When Rb2PdH6 [Fm-3m] is calculated with DFT (LDA), the lowest optical phonon at the zone centre (negative if imaginary) is 81.76 cm⁻¹.
When Ca2Rh3Cu [R-3m] is calculated with PET-OMat-S (machine-learned potential), the volume is 17.7 Å³ per atom.
We ran DFT-r2SCAN on Rb2AgInBr4 [No. 10] (remark: doubtful) and found that its electron effective mass is 0.82 electron masses.
We ran Stillinger-Weber (force field) on ordered Cd0.2Zn0.8Se0.8Te0.2 [No. 160] (+0.8% biaxial strain in the (11-20) plane) and found that its volume is 25.0 Å³ per atom.
When TiTaMoRh [No. 216] is calculated with DFT (LDA), the mean Fermi velocity is 3.617 10⁵ m/s.
We ran AM05 on Ta2VMo [No. 225] and found that its lowest optical phonon at the zone centre (negative if imaginary) is 154.4 cm⁻¹.
We ran DFT (LDA) on ScCo3B2 [No. 191] (+2% uniaxial strain along [11-20]) and found that its volume is 9.8 Å³ per atom. When unstrained ScCo3B2 (P6/mmm) is measured, the volume is 10.23 Å³/atom (diffraction).
We ran DFT-r2SCAN on EuNi3 [R-3m] and found that its density of states within about 0.2 eV of the Fermi level is 2.210 states/eV per atom, its mean Fermi velocity is 1.234 10⁵ m/s, its spin polarisation near the Fermi level is 79.90 %, its shear modulus (Hill average) is 37.32 GPa, its Young's modulus (Hill average) is 97.19 GPa and its elastic constant C11 is 199.4 GPa.
We ran AM05 on CuS [P63mc] (-1.2% biaxial strain in the (0001) plane) and found that its density of states within about 0.4 eV of the Fermi level is 0.765 states/eV per atom.
We ran DFT-r2SCAN on Cu2PSe4 [No. 121] and found that its lattice constant a is 5.669 Å, its lattice constant c is 9.805 Å, its density is 4.995 g/cm³ and its mean distance to the nearest neighbour is 2.281 Å.
When MgAuAl [No. 63] is calculated with DFT-HSE06, the density of states within about 0.2 eV of the Fermi level is 0.259 states/eV per atom.
When Rb2ZnCl4 [No. 139] is calculated with LDA+U, the electron effective mass is 0.47 electron masses.
We ran DFT-PBEsol on NaK3TiS4 [No. 215] (on the lattice of NaAg3TiS4) (remark: doubtful) and found that its mean electronic relative permittivity is 4.528 and its long-wavelength refractive index (mean over directions) is 2.128.
When ordered ZnS0.5Te0.5 [No. 160] (+2% biaxial strain in the (10-10) plane) is calculated with DFT-r2SCAN, the theoretical smallest direct gap is 0.569 eV.
When ordered Cd0.25Hg0.25Zn0.5Se [No. 82] is calculated with DD-RSH-CAM, the theoretical band gap is 1.71 eV.
When TaAg [No. 123] is calculated with DFT-r2SCAN, the formation energy is 0.41 eV per atom.
We ran DFT-HSE06 on NaMgCuF6 [No. 149] and found that its magnetic moment is 0.22 μB per atom.
When Sr2TlInBr5Cl [No. 1] is calculated with GW (G₀W₀@PBE), the theoretical band gap is 5.33 eV.
We ran DFT-r2SCAN on Ta2Nb3Bi [No. 38] and found that its density of states within about 0.4 eV of the Fermi level is 0.704 states/eV per atom, its highest zone-centre vibration of the computed cell is 220.4 cm⁻¹ and its energy of mixing from Nb5Bi and Ta5Bi in the Cmmm structure is 25.88 meV/atom.
When BaSi2 [No. 191] (+1% uniaxial strain along [11-20]) is calculated with DFT-r2SCAN, the lattice constant a is 4.105 Å, the lattice constant c is 5.112 Å, the density is 4.269 g/cm³, the mean distance to the nearest neighbour is 2.744 Å, the shortest distance from Si to its first shell of neighbours is 2.380 Å and the longest distance from Si to its first shell of neighbours is 2.381 Å. In experiments on unstrained BaSi2 (P6/mmm), a = 4.39, c = 4.83 Å (diffraction). In experiments on unstrained BaSi2 (orthorhombic BaSi2 type, Pnma), the density is 3.68 g/cm³.
When Pb5Sn2S5Se2 [No. 160] is calculated with DFT-PBEsol, the shear modulus (Hill average) is 32.49 GPa, the Young's modulus (Hill average) is 82.22 GPa, the elastic constant C11 is 99.46 GPa, the elastic constant C12 is 30.06 GPa, the elastic constant C13 is 45.42 GPa and the elastic constant C33 is 84.18 GPa.
We ran optB88-vdW on Pd3TeSe5 [No. 146] and found that its density of states within about 0.2 eV of the Fermi level is 0.436 states/eV per atom.
When Ti2Au3Ag [No. 99] (on the lattice of Sc2Au3Ag) is calculated with DFT-PBEsol, the resistivity times mean free path, ρλ (mean over directions) is 24.70 10⁻¹⁶ Ω m², the resistivity times mean free path, ρλ (in the basal plane) is 21.29 10⁻¹⁶ Ω m² and the resistivity times mean free path, ρλ (along c) is 36.34 10⁻¹⁶ Ω m².
When Au3Tl2InO6 [No. 12] is calculated with MACE-MPA-0 (machine-learned potential), the shear modulus (Hill average) is 28.42 GPa, the Young's modulus (Hill average) is 77.90 GPa, the Poisson's ratio (Hill average) is 0.370, the longitudinal speed of sound in a polycrystal is 3.694 km/s, the transverse speed of sound in a polycrystal is 1.676 km/s and the elastic Debye temperature is 220.7 K.
When ordered Rb0.5K0.5TlBr2 [No. 10] is calculated with DFT (LDA) (remark: doubtful), the hole mass (harmonic mean over directions) is 0.885 m_e.
When SrPd2Sb [No. 166] is calculated with DFT-PBEsol, the phonon-limited resistivity at 300 K is 21.5 μΩ cm.
We ran DFT-PBEsol on RbAsCl3F [No. 1] (-4.5% biaxial strain in the (001) plane, other dimensions held) (remark: doubtful) and found that its theoretical smallest direct gap is 3.587 eV.
We ran EDIP (force field) on 27R-SiC (+1.6% biaxial strain in the (0001) plane) and found that its volume is 10.6 Å³ per atom. In experiments on unstrained SiC (27-layer polytype, R3m), the volume is 10.34 Å³/atom (diffraction).
When Zr2Zn2Sn [Cmmm] is calculated with PET-OMat-S (machine-learned potential) (remark: without LO-TO splitting), the highest zone-center phonon is 240 cm⁻¹.
When Ba3Al4O9 [No. 166] is calculated with DFT-r2SCAN, the lowest optical phonon at the zone centre (negative if imaginary) is 36.87 cm⁻¹, the mean electronic relative permittivity is 3.829, the long-wavelength refractive index (mean over directions) is 1.957 and the birefringence (extraordinary less ordinary index) is 0.021.
We ran PET-OMAD-S+D3(BJ) (machine-learned potential) on ordered Mg0.25Cd0.25Hg0.5Se [No. 121] and found that its bulk modulus is 54 GPa.
When BaGeAs2O8 [No. 12] (+1% biaxial strain in the (001) plane) is calculated with DFT-HSE06, the theoretical band gap is 5.00 eV.